Fr3CsBr4Cl4 (Amm2) by EV93 => calculated band gap 2.72 eV
GaInCu2MgS5 (No. 8) by M06-2X => calculated band gap 4.39 eV
Au4SrBa (No. 191) by HSE06 => calculated band gap 0.00 eV
Al4InN5 (No. 166), +1.6% (0001) biaxial strain, out-of-plane dimension fixed by HSE06 => calculated band gap 3.99 eV; vs experimental value: Al0.8In0.2N (alloy, P63mc): band gap 4.44 eV (film, in the basal plane, 300 K, spectroscopic ellipsometry)